Simulation summary

| Formula | Symmetry | Case | Functional | Remark | Result | experiment |
|---|---|---|---|---|---|---|
| Co$_{2}$NiPd | P4/nmm, no. 129 | j: 0.45, double counting: fixed, kelvin: 600 | PBEsol+DMFT at 600 K with J = 0.45 eV and a fixed double counting | - | spectral weight on magnetic ions normalised to the total at the poorer edge of the DMFT energy gap, assigned 0 if there is no gap or a broad band sets it 0.0 % | - |
| LaRh$_{6}$Ge$_{4}$ | P$\bar{6}$m2, no. 187 | - | r2SCAN | - | average volume per atom 16 Å^3/atom | - |
| Lu$_{2}$C | R$\bar{3}$m, no. 166 | - | r²SCAN+rVV10 | - | largest local moment 0.01 Bohr magnetons; volume magnetization μ$_{0M}$ 0.03 T; abs(P(E$_{F}$)) 35 %; energy of the lowest non-ferromagnetic order relative to the ferromagnetic state 4 meV per magnetic atom | - |
| YPd2Cd | Fm-3m | - | PBE | - | average volume per atom 20 Å^3/atom | - |
| CuCdMnSe6 | Pc | - | r2SCAN | - | ρ 5.13 g/cm3; energy relative to competing phases 168 meV per atom; E$_{coh}$ per atom 2.87 eV atom⁻¹ | - |
| AlAsO3 | R-3 | - | HSE06 | - | computed E$_{g}$ 5.1 eV | - |
| SrCa$_{3}$FeO$_{5}$ | P2/m, no. 10 | - | r²SCAN+U | - | net magnetic moment μ 0.0 μB per atom | - |
| Co$_{2}$TaWO$_{8}$ | P2, no. 3 | - | r²SCAN+U | - | ρ 7.76 g/cm3; energy relative to competing phases 43 meV per atom | - |
| Li$_{2}$CuN | P6$_{3}$/mmc, no. 194 | - | r²SCAN+rVV10 | - | formation energy per atom -0.3 eV atom⁻¹ | - |
| LiCuPO$_{4}$ | I$\bar{4}$, no. 82 | - | vdW-DF3-opt2 | the magnetic order is undecided | net magnetic moment μ 0.1 μB per atom | - |
| ZnTiN$_{2}$ (zinc titanium nitride) | P3m1, no. 156 | compare: structure | RPBE | - | volume calculated with the RPBE functional 11.06 Å^3/atom; ΔE$_{f}$ (RPBE) -0.637 eV atom⁻¹ | - |
| MgCdSn | F$\bar{4}$3m, no. 216 | - | r²SCANh | - | formation energy per atom -0.1 eV atom⁻¹ | - |
| Pb2MgWO6 | C2/m | - | r2SCAN | - | average volume per atom 13 Å^3/atom | Pb2MgWO6 (Pnma): volume 12.90 Å³/atom (diffraction) |
| FeV3O9 | P63/m | - | r²SCAN+U | - | net magnetic moment μ 0.0 μB per atom | - |
| rhombohedral Au3K2RbSb2 | R-3m | - | r²SCAN+rVV10 | - | net magnetic moment μ 0.0 μB per atom | - |
| V2SIBr | P2/m | transition: Néel | r²SCAN+rVV10 fit to orders | - | Curie–Weiss temperature Θ$_{CW}$ from exchange parameters fitted to magnetic orderings -1225 K; width of the magnon spectrum from mapping the energies of magnetic orders onto a spin model 205 meV; magnon velocity v$_{m}$ by energy-mapping analysis 59.3 km s⁻¹ | - |